DFT results

formula	symmetry	system	experimental value	theory	remark	result
Y3RhPd2InSn2	Amm2, No. 38	-	-	DFT-PBEsol	-	volume 20.8 Å³/atom
Hf2Ta3Ge4	P2_1/c, No. 14	antimony replacing germanium (SbGe) (next to 1 Ge, 4 Hf and 4 Ta), 1/16 substitution	-	DFT-PBEsol	-	substitution energy 1.47 eV
YRuO4(001) surface	P2_1/c, No. 14	10.8 Å thin film	-	DFT-r2SCAN	-	density of states within about 0.2 eV of the Fermi level 0.403 states/eV per atom
Zn3V2O8	Cmce	Cd substituting for Zn (site 1 of 2), 1 in 6	undoped Zn3V2O8 (Cmce): band gap = 2.96 eV (powder, UV-vis absorption edge with integrating sphere)	PBE0	-	calculated widest gap near the Fermi level 5.278 eV; calculated gap between filled and empty levels 5.278 eV
TiV5Pd2	P-4m2, No. 115	molybdenum replacing titanium (Mo_Ti), 1/4 substitution	-	DFT-r2SCAN	-	substitution energy 0.73 eV
Ir4Co	I4/m	(110) surface, 4.2 Å film	-	DFT-HSE06	doubtful: it includes the strain energy of another functional's geometry	surface energy 3.34 J/m2
ZrCo2P2(100) surface	I4/mmm, No. 139	5.5 Å thin film	-	DFT-r2SCAN	-	net magnetic moment 0.13 μB/atom
Mg2TiIr5B2	P4/mbm, No. 127	zirconium replacing titanium (ZrTi), 1/4 substitution	-	DFT-PBEsol	doubtful	density of states within about 0.4 eV of the Fermi level 0.234 states/eV per atom